Calculated properties

Calculations on Bi4Se3O4 (space group Amm2) (-2.4% biaxial strain in the (010) plane) with DD-RSH-CAM yield a calculated smallest direct gap of 1.728 eV.

Calculations on SnSi5 (space group I-4m2) (at 4.5 GPa) with DFT-PBEsol (remark: doubtful: the gap is so narrow that the bands may be crossed or inverted) yield a calculated smallest direct gap of 0.099 eV.

Calculations on AlGaInSb3 (space group Cm, #8) with DFT-HSE06 yield a calculated smallest direct gap of 0.951 eV.

Calculations on Zn2HgMg2O5 (space group R3m, #160) (pressure: 3 GPa) with DFT-r2SCAN yield a calculated smallest direct gap of 0.306 eV.

Calculations on Ag2GaBSSe3 (space group P1) (+2% biaxial strain in the (001) plane, other dimensions held) with DFT-r2SCAN yield a calculated smallest direct gap of 1.440 eV.

Calculations on ordered CdSe0.75Te0.25 (space group Pmm2, #25) with DFT-r2SCAN yield a calculated smallest direct gap of 0.850 eV.

Calculations on K2NaF3 (space group I4/mmm, #139) with DFT-PBEsol yield a calculated smallest direct gap of 5.870 eV.

With DFT-HSE06, we obtain for SrGeSSe (space group P4/mmm) a calculated smallest direct gap of 1.109 eV and a hole mass (harmonic mean over directions) of 0.134 m_e.

With HSE12s, we obtain for Hf2ZrS2Se4 (space group P3m1, #156) a calculated smallest direct gap of 1.764 eV.

Calculations on BSi2As (space group I-42d) (+1.5% biaxial strain in the (001) plane) with GW (G0W0@HSE06) yield a calculated smallest direct gap of 0.752 eV.

With DFT-HSE06, we obtain for MgCaCs2I2Br4 (space group I4/mmm, #139) a calculated smallest direct gap of 4.563 eV.

With DFT-HSE06, we obtain for Nb2Ba4O9 (space group P63/m, #176) a calculated smallest direct gap of 5.173 eV.

Calculations on InBNP (space group R3m) with DFT-HSE06 yield a calculated smallest direct gap of 0.928 eV and a hole mass (harmonic mean over directions) of 0.297 m_e.

With HISS, we obtain for MgGeZn3O5 (space group Imm2) (on the lattice of MgCdZn3O5) a calculated smallest direct gap of 2.117 eV.

With DFT-r2SCAN, we obtain for Al3PSb2 (space group P3m1, #156) (+1.6% [0001] uniaxial strain, lateral dimensions fixed) a calculated smallest direct gap of 0.620 eV.

Calculations on MgInAlO4 (space group R3m) with r²SCAN50 yield a calculated smallest direct gap of 7.907 eV.

Calculations on AlPdTiLi (space group F-43m, #216) with PBE0 yield a calculated smallest direct gap of 2.249 eV.

With evGW@r²SCAN, we obtain for Rb4HCl2Br (space group P2/m, #10) (+1% [100] uniaxial strain, lateral dimensions fixed) a calculated smallest direct gap of 7.149 eV.

Measurements on MgSiN2 (Pna21) find a smallest direct gap of 6.35 eV (film, optical transmittance). With vdW-DF2, we obtain for MgSiN2 (space group Cm) a calculated smallest direct gap of 2.679 eV.

Calculations on Cd2CaCs2S4 (space group C2/m, #12) ([100] axis strained uniaxially by -2.4%) with HISS+SOC yield a calculated smallest direct gap of 3.452 eV.

In experiments on unstrained GaSe (R3m), the band gap is 2.0 eV. Calculations on γ-GaSe (applied [11-20]–[1-100] shear of +3%) with GW (G0W0@r²SCAN) yield a calculated smallest direct gap of 2.273 eV.

Calculations on Cd3PBrI2 (space group Pm, #6) (+1.5% [010] uniaxial strain, lateral dimensions fixed) with DFT-HSE06 yield a calculated smallest direct gap of 2.145 eV.

Calculations on HfGeO4 (space group Cmmm, #65) with GW (G0W0@r²SCAN) yield a calculated smallest direct gap of 3.718 eV.

With HSEsol, we obtain for Zn7Se5Te2 (space group R3m) a calculated smallest direct gap of 1.385 eV.

Calculations on PbSi4C5 (space group R3m, #160) with HISS yield a calculated smallest direct gap of 2.404 eV.

Calculations on Ga2MgSe2Te2 (space group C2, #5) (+1% equibiaxial strain in (100)) with DFT-HSE06 yield a calculated smallest direct gap of 2.283 eV.

With DD-PBE0, we obtain for SnAg2BaS2Se2 (space group C2, #5) (+1% equibiaxial strain in (001)) a calculated smallest direct gap of 1.867 eV.

With optB88-vdW, we obtain for RuCa2H6 (space group Fm-3m, #225) (at the lattice parameters of Sr2RuH6) a calculated smallest direct gap of 2.277 eV.

With DFT (LDA), we obtain for AlGa2Sb3 (space group P3m1, #156) a calculated smallest direct gap of 0.354 eV.

With AM05, we obtain for NbLaS4 (space group C2/c, #15) a calculated smallest direct gap of 0.367 eV.

Calculations on NaHS (space group P21/m) with DFT-PBEsol yield a calculated smallest direct gap of 3.143 eV.

Calculations on SrGe4O9 (space group C2, #5) (at the lattice parameters of CaGe4O9) with HISS yield a calculated smallest direct gap of 6.690 eV.